Computed values

According to LDA+U, Co2MnGd2 in Immm has a magnetic moment per atom of 2.32 Bohr magnetons per atom.
According to HSE06, ZnCd4SSe4 in Imm2 (+3% shear strain between [100] and [010]) (remark: without LO-TO splitting) has a highest-frequency Γ mode without LO–TO splitting of 271 1/cm.
At the r2SCAN level, Sr2PdCu in R3m (-1% biaxial strain in the (11-20) plane) shows a unit-cell parameter a of 4.347 angstrom, a unit cell dimension c of 23.19 angstrom, a crystal density of 4.496 g/cm^3, a mean NN distance of 2.840 angstrom, a shortest Pd–neighbor distance in the first coordination shell of 2.513 angstrom and a longest Pd bond length in the first coordination shell of 2.523 angstrom.
According to HISS, In2Cu2S3Te in C2 has a calculated band-gap energy of 1.72 eV.
At the rev-vdW-DF2 level, Co2YSiAs in I4mm (on the lattice of YCo2SiP) shows an average DOS within approximately ±0.2 eV of the Fermi level of 0.732 states/eV per atom, a spin polarization around the Fermi energy of 18.25 % and a maximum spin magnetic moment on a single atom of 0.231 μ_B.
In the lab, unstrained ZrSiO4 (I41/a) shows a highest zone-centre phonon of 887 cm⁻¹ (298 K, Raman). At the HSE06 level, scheelite-type ZrSiO4 (+2.4% biaxial strain in the (001) plane) (remark: without LO-TO splitting) shows a highest-frequency Γ mode without LO–TO splitting of 851 1/cm.
According to PBEsol, AuLiP2 in C2/m has an average volume per atom of 18.4 Å3/atom.
At the r2SCAN level, LuFrTe2 in P6_3/mmc shows an average volume per atom of 39.2 Å3/atom.